{"formula": "Cs2GeCl3Br", "sg": "I4mm", "xc": "GW (G0W0@HSE06)", "computed min. direct gap [eV]": 3.147}
{"formula": "cubic tungsten(VI) oxide", "case": "shear strain of +3% between the [110] and [001] directions", "xc": "LDA", "computed min. direct gap [eV]": 1.534, "measured": "unstrained WO3 (P21/c): smallest direct gap 3.5 eV (direct optical gap, photoelectrochemical)"}
{"formula": "Sn2Pb2HgS5", "sg": "Cm", "xc": "HSE06", "computed min. direct gap [eV]": 0.858}
{"formula": "Sc2In2N3F3", "sg": "C2, #5", "xc": "GW (G0W0@r²SCAN)", "computed min. direct gap [eV]": 3.209, "median optical excitation energy [eV]": 7.010}
{"formula": "Ga4AlBAs6", "sg": "P3m1, #156", "case": "+1% isotropic strain within the (11-20) plane", "xc": "HSE06", "computed min. direct gap [eV]": 0.642, "strain energy E_s [meV per atom]": 2.259, "mean in-plane normal stress in the tension-positive convention [GPa]": 1.697}
{"formula": "CaK2Se2", "sg": "P-3m1, #164", "case": "+1.6% isotropic strain within the (10-10) plane", "xc": "RS-DDH", "computed min. direct gap [eV]": 3.470}
{"formula": "C4H6AuF6N2P", "sg": "Pa-3, #205", "case": "uniaxially strained by +2% along [110], zero transverse strain", "xc": "HSE06+D3(BJ)", "remark": "doubtful: the cells may differ in a second way, such as a distortion that only some of them made, so their differences needn't come from the stated change", "computed min. direct gap [eV]": 5.944}
{"formula": "Li2SnGeTe4", "sg": "Cm", "xc": "PBE0", "computed min. direct gap [eV]": 1.859}
{"formula": "Se3Te2", "sg": "Cc, #9", "case": "+2.4% isotropic strain within the (001) plane", "xc": "DD-r²SCANH", "computed min. direct gap [eV]": 1.703, "measured": "Te0.4Se0.6 (alloy, P3121): band gap 1.25 eV (film, transmittance and reflectance)"}
{"formula": "Cu2CaSiSSe3", "sg": "Cm, #8", "xc": "PBE0", "computed min. direct gap [eV]": 3.302}
{"formula": "In5BiSe9", "sg": "Cm", "xc": "rev-vdW-DF2", "computed min. direct gap [eV]": 0.925}
{"formula": "C6H10INO2", "sg": "P-1, #2", "xc": "DD-r²SCANH", "computed min. direct gap [eV]": 6.674}
{"formula": "MgBeCd4S6", "sg": "Cm, #8", "xc": "HSE06", "computed min. direct gap [eV]": 2.927, "direction-averaged hole mass m_h (harmonic mean) [m₀]": 0.547}
{"formula": "O1-NiO2", "sg": "P-3m1", "case": "+1.5% uniaxial strain along [0001]", "xc": "PBEsol", "computed min. direct gap [eV]": 1.236}
{"formula": "Mg2AuGaSe4", "sg": "I-42m, #121", "xc": "HSE06", "computed min. direct gap [eV]": 1.881}
{"formula": "Ca2Cu2ZnO2S2", "sg": "I4/mmm, #139", "case": "-3% isotropic strain within the (100) plane", "xc": "PBEsol", "computed min. direct gap [eV]": 1.405}
{"formula": "Ag2CaBr4", "sg": "C2/m, #12", "xc": "vdW-DF", "computed min. direct gap [eV]": 2.319}
{"formula": "SiSe2", "sg": "Ibam", "case": "-1.5% uniaxial strain along [100]", "xc": "rev-vdW-DF2", "remark": "doubtful: it relaxed to a cell whose proportions differ from the given one's by over 8%", "computed min. direct gap [eV]": 1.690}
{"formula": "Hf3Ge2SiN8", "sg": "R3m, #160", "xc": "r2SCAN", "remark": "doubtful: the gap is so narrow that the bands may be crossed or inverted", "computed min. direct gap [eV]": 0.203}
{"formula": "K2SrCd2Te4", "sg": "C2/m, #12", "case": "-0.8% isotropic strain within the (010) plane", "xc": "HSE06", "computed min. direct gap [eV]": 2.069, "strain energy E_s [meV per atom]": 0.705, "mean in-plane normal stress in the tension-positive convention [GPa]": -0.294}
{"formula": "HgGaBr4", "sg": "P-1, #2", "case": "+4.5% (001) biaxial strain, out-of-plane dimension fixed", "xc": "HSE06+D3", "computed min. direct gap [eV]": 3.559, "strain energy E_s [meV per atom]": 4.627, "mean in-plane normal stress in the tension-positive convention [GPa]": 0.500}
{"formula": "Au2I4BrCl", "sg": "Pm, #6", "xc": "DSH", "computed min. direct gap [eV]": 2.010}
{"formula": "C9H8ClNO3", "sg": "P-1, #2", "case": "external pressure of 6 GPa", "xc": "rVV10", "remark": "doubtful: the cell isn't fully relaxed", "computed min. direct gap [eV]": 2.702}
{"formula": "Cd6S4SeTe", "sg": "Cm, #8", "xc": "LDA", "remark": "doubtful: the gap is so narrow that the bands may be crossed or inverted", "computed min. direct gap [eV]": 0.107}
{"formula": "K3NbO4", "sg": "I-42m, #121", "xc": "PBEsol", "computed min. direct gap [eV]": 3.707}
{"formula": "cobalt(III) chloride", "sg": "R-3, #148", "xc": "DD-RSH-CAM", "computed min. direct gap [eV]": 4.480, "median optical excitation energy [eV]": 8.448}
{"formula": "C20H16Br2", "sg": "P-1", "case": "at 3 GPa", "xc": "r²SCAN+D4", "computed min. direct gap [eV]": 3.267}
{"formula": "C5H7N11O6", "sg": "P-1", "case": "at 4 GPa", "xc": "r²SCAN+D3(BJ)", "computed min. direct gap [eV]": 1.880}
{"formula": "CdHg3MgSe5", "sg": "R3m, #160", "case": "external pressure of 1.5 GPa", "xc": "HSE06", "computed min. direct gap [eV]": 0.520}
{"formula": "HgCN2", "sg": "P21/c", "case": "-1.5% biaxial strain in the (001) plane, other dimensions held", "xc": "rev-vdW-DF2", "computed min. direct gap [eV]": 2.004}
{"formula": "Sn2PtS3Se3", "sg": "P3m1, #156", "case": "uniaxially strained by +1% along [1-100]", "xc": "r²SCAN+rVV10", "computed min. direct gap [eV]": 1.461}
{"formula": "Ca6W2N6O", "sg": "R-3, #148", "case": "external pressure of 6 GPa", "xc": "DD-r²SCANH", "computed min. direct gap [eV]": 2.741, "median optical excitation energy [eV]": 6.774}